DFT results

Al₄CuPt [I422] by LDA -> density 6.777 g/cm³, ⟨dNN⟩ 2.546 Å, a-axis length 6.049 Å, c lattice constant 4.909 Å, average of the 10 shortest interatomic distances from the Pt site 2.564 Å
PdFeB₂ [I4̄m2] by PBEsol -> DOS within ~0.2 eV of EF 0.627 states/eV per atom, spin polarization P close to the Fermi level -70.05 %, maximum site-projected spin moment 0.840 μB
SnHfZn₂O₆ [R3], -0.8% biaxial strain in the (11-20) plane by MACE-MPA-0 (machine-learned potential) -> elastic strain energy 1.128 meV atom⁻¹, direction-averaged in-plane stress σip (positive for tension) -1.906 GPa
hcp Ru [P63/mmc], +1.5% biaxial strain in the (10-10) plane by PET-OMAD-S (machine-learned potential) (remark: without LO-TO splitting) -> highest Γ-point phonon frequency 230 cm-1
ordered Sc₀.₅In₀.₅N [R3̄m], at 8 GPa by SevenNet-l3i5 (machine-learned potential) -> mean atomic volume 11.8 Å^3/atom
Hf4TiC2N3 [R3m], +1.5% uniaxial strain along [0001] by r2SCAN -> mean atomic volume 11.7 Å^3/atom
NbTaLi₂O₆ [R3], +0.8% uniaxial strain along [1-100] by PBEsol -> mean transverse normal strain -0.160 %
Mo₂WTaSe₈ [Pmm2], +0.75% biaxial strain in the (010) plane by PBE+D3(BJ) -> DOS within ~0.4 eV of EF 0.252 states/eV per atom, elastic strain energy 1.423 meV atom⁻¹, direction-averaged in-plane stress σip (positive for tension) 1.602 GPa
Ti₂SnBa₃O₉ [Cmm2] by PBE (remark: doubtful: it includes the strain energy of another functional's geometry) -> ΔEf -2.74 eV atom⁻¹
La2MnFeO6 [R-3] by PET-OMat-S (machine-learned potential) (remark: not the ground state) -> mean atomic volume 12.4 Å^3/atom
CSnO₄ [P2₁] by r2SCAN (remark: doubtful: it includes the strain energy of another functional's geometry) -> ΔEf -1.31 eV atom⁻¹
Hg₃S₂Se [P3m1], at 4 GPa by MACE-MPA-0 (machine-learned potential) -> mean atomic volume 26.4 Å^3/atom
GaBAsSb [Pmm2], -1.5% uniaxial strain along [100] by PBE -> mean atomic volume 20.9 Å^3/atom
GeSiN₂O [Cc] by SCAN -> computed minimum direct band gap 4.308 eV
CuMgCaS₃ [P6̄2c] by PBEsol -> mean atomic volume 20.6 Å^3/atom
ordered Na₀.₇₅Li₀.₂₅S [P3̄m1], -1.2% biaxial strain in the (0001) plane by LDA -> electron effective mass 0.53 m0
InGa2Al3Sb6 [Pm] by MACE-MPA-0 (machine-learned potential) -> Debye temperature from elastic wave velocities 235.8 K
MoTa [Cmmm], -0.8% biaxial strain in the (001) plane by PBE -> distance from molybdenum to the furthest atom in its first coordination sphere 2.817 Å, strain component in the direction normal to (001) 0.816 %
TiSnO4 [Pmma] by PBE -> mean atomic volume 27.1 Å^3/atom
MnAuNiIn [F-43m], +1.12% shear strain between [110] and [001] by PBEsol -> ⟨dNN⟩ 2.691 Å, shortest In–X distance (X in the first shell) 2.704 Å, distance from indium to the furthest atom in its first coordination sphere 2.719 Å
VTiLa₂O₆ [P4/mmm] by PBE -> DOS within ~0.2 eV of EF 0.467 states/eV per atom, spin polarization P close to the Fermi level 24.74 %, maximum site-projected spin moment 1.500 μB
Y₂AlLaO₆ [P3m1] by HSE06@PBE -> computed bandgap energy 4.53 eV
ordered Si₀.₂₅Ge₀.₇₅C [P4̄3m], -1.5% biaxial strain in the (111) plane by HSE06@PBE -> computed minimum direct band gap 2.458 eV
ordered Mg₀.₅Zn₀.₅O [P3m1], +1.5% uniaxial strain along [11-20] by PBEsol -> computed minimum direct band gap 1.654 eV; vs measured: Mg0.5Zn0.5O (alloy, P63mc): band gap = 4.5 eV (film)
Cu₃Co [R3̄m] by RPBE -> computed bandgap energy 0.00 eV
GeZr4O10 [I4/mmm], on the lattice of HfZr4O10 by PBEsol -> ⟨dNN⟩ 2.184 Å, average of the 8 shortest interatomic distances from the Ge site 2.156 Å
spinel tin(IV) nitride by MACE-MPA-0 (machine-learned potential) -> mean atomic volume 13.3 Å^3/atom
CdZnSeTe [P3m1], +3% biaxial strain in the (10-10) plane, other dimensions held by PBEsol+D3(BJ) -> computed minimum direct band gap 0.275 eV
strontium hafnate (SrHfO₃) [P4/mbm] by PBEsol -> ΔEf -3.48 eV atom⁻¹; vs measured: SrHfO3 (monoclinic): formation enthalpy = -1827 kJ/mol
AlB₅P₆ [Amm2] by PBE+D3(BJ) -> ΔEf 0.15 eV atom⁻¹
Mo₃Zr₃C₄Si₂ [P3̄m1] by PBE -> density 6.876 g/cm³, ⟨dNN⟩ 2.281 Å, a-axis length 3.214 Å, c lattice constant 17.97 Å, average Zr-site bond length (first coordination sphere) 2.293 Å
CoMn [P4/mmm], -3% biaxial strain in the (110) plane, other dimensions held by PBEsol -> computed bandgap energy 0.00 eV